At the DFT (PBE) level, C$_2$Si [P3m1] (-2.4% biaxial strain in the (0001) plane) shows a volume of 8.6 Å³/atom. At the DFT (PBE) level, ordered Ge$_{1.5}$Si$_{1.5}$N$_4$ [Pm] (+2% uniaxial strain along [001]) shows a volume of 11.7 Å³/atom. According to MACE-MPA-0 (machine-learned potential), TiGeSi2O8 [Immm] (-1% biaxial strain in the (100) plane) has a volume of 8.9 Å³/atom. According to MACE-MPA-0 (machine-learned potential), Lu2RuCoC2 [Pmmm] has a volume of 14.8 Å³/atom. According to DFT (PBEsol), cubic caesium silver indium chloride (uniaxial [111] strain of -1%) has a volume of 27.9 Å³/atom. When unstrained Cs2AgInCl6 (Fm-3m) is measured, the volume is 28.68 Å³/atom (213 K, diffraction). At the DFT (PBE) level, Hf1 O6 Ru1 Sr2 [C2/m, No. 12] (+1% biaxial strain parallel to (001)) shows a volume of 13.3 Å³/atom. According to SevenNet-0 (machine-learned potential), Ga3AlP4 [Pmm2] has a volume of 20.9 Å³/atom. At the CHGNet 0.3.0+D3(BJ) (machine-learned potential) level, ScAl$_3$O$_6$ [Cm] (+0.5% biaxial strain in the (100) plane) shows a volume of 9.7 Å³/atom.